First-principles data

Sr2GeO4 [P21/c] by DFT (r2SCAN) -> ΔHf -2.7 eV atom⁻¹
Hg2GeS4 [I-42m] by hybrid DFT (HSE06) -> ΔHf -0.3 eV atom⁻¹
spinel CdIn2S4 by r²SCAN+rVV10 -> ΔHf -0.8 eV atom⁻¹
tetragonal Ti3Cu2 [I4/mmm, tetragonal] by DFT (r2SCAN) -> ΔHf -0.1 eV atom⁻¹
monoclinic Ba3Ge2N2 [P21/m, monoclinic] by DFT (r2SCAN) -> ΔHf -0.8 eV atom⁻¹
orthorhombic ZrPd [Cmcm, orthorhombic] by revTPSS -> ΔHf -0.6 eV atom⁻¹; vs measured: ZrPd (Cm): formation enthalpy = -122.6 kJ/mol (high-temperature mixing calorimetry at 1400 K)
La3Ga5O12 [Ia-3d] by DFT (r2SCAN) -> ΔHf -2.7 eV atom⁻¹
monoclinic Pr2CuFeO6 [P21/c, monoclinic] by r²SCAN+U -> ΔHf -2.5 eV atom⁻¹
tetragonal Mg30CrVO32 [P4/mmm, tetragonal] by r²SCAN+U -> ΔHf -3.0 eV atom⁻¹
ThZn3 [P63/mmc] by DFT (r2SCAN) -> ΔHf -0.3 eV atom⁻¹
orthorhombic Bi2Al4O9 [Pbam, orthorhombic] by hybrid DFT (HSE06) -> ΔHf -2.5 eV atom⁻¹
cubic Mg3HgTe4 [P-43m, cubic] by r²SCAN0 -> ΔHf -0.9 eV atom⁻¹
orthorhombic KWSbO6 [Ima2, orthorhombic] by DFT (r2SCAN) -> ΔHf -2.1 eV atom⁻¹
orthorhombic SrNb2O6 [C2221, orthorhombic] by DFT (r2SCAN) -> ΔHf -3.1 eV atom⁻¹
cubic ScNi [Pm-3m, cubic] by DFT (r2SCAN) -> ΔHf -0.5 eV atom⁻¹; vs measured: formation enthalpy = -89.4 kJ/mol (powder, direct synthesis calorimetry)
tetragonal CuAlSnS4 [P4122, tetragonal] by r²SCAN+rVV10 -> ΔHf -0.8 eV atom⁻¹
tetragonal LaMg8Al4 [I4/mmm, tetragonal] by DFT (r2SCAN) -> ΔHf -0.1 eV atom⁻¹
monoclinic Bi4ZnO9 [P2/c, monoclinic] by DFT (r2SCAN) -> ΔHf -1.1 eV atom⁻¹
La2Rh6B [Fm-3m] by DFT (r2SCAN) -> ΔHf -0.6 eV atom⁻¹
alpha-B2O3 [P3121, trigonal] by DFT (r2SCAN) -> ΔHf -2.5 eV atom⁻¹; vs measured: formation enthalpy = -1272.8 kJ/mol (hexagonal, 298 K)
tetragonal K2MnV2O7 [P-421m, tetragonal] by r²SCAN+U -> ΔHf -2.4 eV atom⁻¹
Sr2Ta5O9 [P4/mmm] by DFT (r2SCAN) -> ΔHf -2.8 eV atom⁻¹
BaAs8 [P-1] by DFT (r2SCAN) -> ΔHf -0.4 eV atom⁻¹
triclinic SrLaTa2O3N3 [P1, triclinic] by DFT (r2SCAN) -> ΔHf -2.4 eV atom⁻¹